First-principles data

formula  symmetry  system  method  calculated band-gap energy [eV]  experimental value
ordered Bi2Te0.5S2.5  -  sheet  PBE0@PBE  2.20  -
TaNbO5  Pmn21  -  RPBE  2.20  -
indium arsenide (InAs)  Pa-3  (001) surface, 11.3 Å slab  HSE03  0.72  bulk InAs (F-43m): band gap 0.35 eV (bulk)
ordered InAs0.5Sb0.5(11-20) slab  P3m1  6.7 Å slab  PBEsol  0.68  InAs0.5Sb0.5 (alloy, zinc blende, F-43m): band gap 0.11 eV (film, 5 K, magneto-infrared transmission)
PbSiAs2  R3m  sheet, 3 monolayers  LDA  0.00  -
GeTiO3  R-3  sheet, thickness 1 layer  r2SCAN  1.96  -
TiNbGeSi3  C222  -  PBE  0.00  -
magnesium oxide (MgO)  -  (110) surface, 9.0 Å slab  LDA  2.12  bulk MgO (Fm-3m): band gap 7.7 eV (direct, optical)
B4P3N  -  sheet  PBE  1.52  -
anhydrite (CaSO4)  Cmcm  -  r2SCAN  6.92  -
ordered Hf0.5Ti0.5O2  P2_1/m  -  HSEsol  4.82  Hf0.5Ti0.5O2 (orthorhombic, Pbcn): optical gap 3.42 eV (film, annealed, indirect allowed transition, XPS Hf:Ti 0.38:0.62, optical absorption)
Au2CuSn3  R-3c  (11-20) surface, 7.4 Å film  PBEsol  0.00  -